Rb3OCl (Pnma) | r2SCAN+rVV10 | heat of formation -1.6 eV per atom
Ba3CoO5 (I4/mcm) | r2SCAN+U | heat of formation -2.4 eV per atom
WCo3 (P-6m2) | DFT (r2SCAN) | heat of formation 0.3 eV per atom
C4Ga4Ti (P-3m1) | DFT (r2SCAN) | heat of formation 0.2 eV per atom
Pr2(CN2)3 (C2/m) | DFT (r2SCAN) | heat of formation -0.9 eV per atom
AlCuS4Sn (Imma) | DFT (r2SCAN) | heat of formation -0.8 eV per atom
bismutocolumbite (bismuth niobate) | DFT (r2SCAN) | heat of formation -2.3 eV per atom
KW31 (Fm-3m), non-spin-polarized | DFT (r2SCAN) | heat of formation 0.2 eV per atom
Cr3MnV6 (P21/m), non-spin-polarized | DFT (r2SCAN) | heat of formation 0.0 eV per atom
cubic perovskite BaMoO3 (Pm-3m) | r2SCAN+rVV10 | heat of formation -2.7 eV per atom; vs lab value: formation enthalpy -1228 kJ/mol (cubic perovskite, powder, 298.15 K, oxygen bomb calorimetry)
Te4ThTl4 (C2/m) | DFT (r2SCAN) | heat of formation -0.8 eV per atom
C2HfTa3 (P3m1) | DFT (r2SCAN) | heat of formation -0.7 eV per atom
Cu15Mo8O32Tl (C2) | r2SCANh | heat of formation -1.4 eV per atom
MnNi7 (P4/mmm) | DFT (r2SCAN) | heat of formation -0.1 eV per atom
GaLaTe2 (R-3m) | DFT (r2SCAN) | heat of formation -1.1 eV per atom
Ba4Cu (P63/mmc) | vdW-DF3-opt2 | heat of formation 0.0 eV per atom
Zn7Be8PdS16 (P1) | DFT (r2SCAN) | heat of formation -1.0 eV per atom
AsCuIn2S2 (I-4m2) | DFT (r2SCAN) | heat of formation -0.5 eV per atom
AsCs2Te3 (P21/c) | r2SCAN+rVV10 | heat of formation -0.8 eV per atom
BaMn2Sn2 (I4/mmm) | DFT (r2SCAN) | heat of formation -0.4 eV per atom
MoN2Y (Pnma) | DFT (PBEsol) | heat of formation -1.3 eV per atom
CuLaNiSn2 (P4/nmm) | DFT (r2SCAN) | heat of formation -0.6 eV per atom
Ba4Sn11OsO16 (P1) | DFT (r2SCAN) | heat of formation -1.7 eV per atom
GeTe4Tl2Zn (I-42m) | hybrid DFT (HSE06) | heat of formation -0.3 eV per atom